Relaxed structures from a DFT study of Y on Si's site in HfSiO4 (I41/amd)

They can include metastable forms and reference structures, such as a clean host or a free molecule. Learned potentials proposed many of the starting structures, and made any amorphous part.

A periodic cell (Hf16O64Si15Y, atomic moments summing to 0.9 μB), relaxed in r2SCAN with forces of up to 0.30 eV/Å left:
96
Lattice="6.5812 -6.5812 5.9708 6.5812 6.5812 5.9708 -6.5812 -6.5812 5.9708" pbc="T T T"
O -1.21 -1.609 2.636
O 1.228 -1.554 2.685
Si -0.014 -1.619 3.732
Hf 3.547 1.609 3.707
O 1.558 1.475 4.033
O 3.394 -0.438 4.119
O 3.29 -2.865 4.152
O -0.007 -2.868 4.779
O -0.079 -0.461 4.877
Hf 0.016 -4.932 5.201
Si 3.286 -1.632 5.209
O 4.452 -5.025 5.565
O 2.069 -4.937 5.65
O 4.476 1.626 5.621
O -4.535 -4.891 5.655
O -2.066 -4.918 5.651
O 1.918 1.729 6.027
O 2.059 -1.608 6.271
O 4.478 -1.56 6.293
Hf 6.537 -1.603 6.592
Si -3.292 -4.952 6.687
Si 3.313 -4.942 6.713
Hf -0.012 -1.659 6.698
Hf 6.574 5.016 6.667
O 6.269 -3.56 6.775
Si 3.346 1.653 6.788
O 6.616 -6.174 6.927
O 0.045 -6.144 7.086
O 0.052 -3.723 7.092
O 6.584 0.454 7.132
O 6.571 2.883 7.133
O -3.318 -6.148 7.789
O 3.339 -6.146 7.799
O -3.445 -3.778 7.827
O 3.355 -3.705 7.76
O 3.357 0.433 7.844
O 3.4 2.877 7.838
Hf -3.293 -8.249 8.204
Hf 3.314 -8.202 8.2
Si 0.141 -4.935 8.164
Y 7.115 -4.641 8.246
Hf 3.292 -1.65 8.201
Si 6.564 1.671 8.209
O -1.214 -8.141 8.559
O 1.236 -8.141 8.557
O 7.751 -1.888 8.595
O -1.241 -1.732 8.593
O 1.211 -1.678 8.58
O 5.34 -1.614 8.625
O -1.082 -4.922 9.237
O 1.319 -4.925 9.262
O 5.362 1.643 9.305
O 7.781 1.655 9.292
O 5.421 -4.927 9.483
Si 0.013 -8.16 9.619
Hf 3.417 -4.933 9.716
Si -0.009 -1.682 9.653
Si 6.551 -1.671 9.694
Hf 9.842 1.629 9.727
Hf 3.283 1.654 9.711
O 3.273 -9.435 10.109
O 3.305 -7.004 10.131
O 3.294 -2.856 10.104
O 9.931 -2.912 10.117
O 9.808 -0.483 10.079
O 3.253 -0.413 10.138
O 0.033 -9.411 10.604
O -0.001 -6.961 10.731
O -0.025 -0.442 10.67
O 6.622 -0.435 10.743
O 0.007 -2.877 10.754
O 6.56 -2.873 10.795
Hf -0.073 -11.515 11.133
Si 3.273 -8.229 11.192
Hf 0.068 -4.901 11.203
Si 9.874 -1.683 11.18
Si 3.281 -1.648 11.189
Hf 6.468 -4.963 11.321
O 2.052 -4.925 11.623
O 4.446 -4.944 11.7
O 11.089 -1.639 12.25
O 4.469 -8.284 12.296
O 2.054 -8.215 12.265
O 2.077 -1.675 12.279
O 8.665 -1.691 12.258
O 4.503 -1.637 12.257
Si 3.221 -4.944 12.736
Hf 6.59 -1.641 12.656
O 6.485 -6.178 13.161
O 6.485 -3.695 13.157
O 3.213 -6.176 13.788
O 3.242 -3.728 13.804
Hf 3.275 -8.231 14.176
Si 6.55 -4.934 14.202
O 7.803 -4.939 15.226
O 5.318 -4.945 15.252
